Compound & Space group & System & experiment & Functional & Remark & Result \\
\hline
orthorhombic TiSnSr$_2$O$_6$ & Pmm2, #25 & - & - & HSEsol & - & calculated E$_g$^dir 4.383 eV \\
orthorhombic potassium tetrafluoroaluminate (KAlF$_4$) & Cmmm, #65 & - & - & GW (G0W0 from PBE) & - & calculated E$_g$^dir 11.00 eV \\
Pb$_2$SeTe & - & two-dimensional crystal & - & LDA (VWN) & - & calculated E$_g$^dir 0.872 eV \\
trigonal Sn$_2$WS$_6$ & P$\bar{3}$m1, #164 & - & - & rev-vdW-DF2 & - & average volume per atom 21.2 Å³ per atom \\
tetragonal Co$_2$GeSi & P4/mmm, #123 & - & - & GGA-PBE & - & net magnetization 0.21 Bohr magnetons per atom \\
La6Fe6As12P5 & Fmm2 & - & - & GGA-PBE & - & net magnetization 0.00 Bohr magnetons per atom \\
HfTiSn2S8 & C2/m & - & - & AM05 & doubtful: it includes the strain energy of another functional's geometry & E$_{form}$ -0.81 eV/atom \\
trigonal MoWS$_4$ & P$\bar{3}$m1, #164 & +1% biaxial strain in the (0001) plane & unstrained MoWS4 (alloy, P63/mmc): smallest direct gap 1.92 eV (80 K, reflectance) & DFT-LDA & - & calculated E$_g$^dir 1.458 eV \\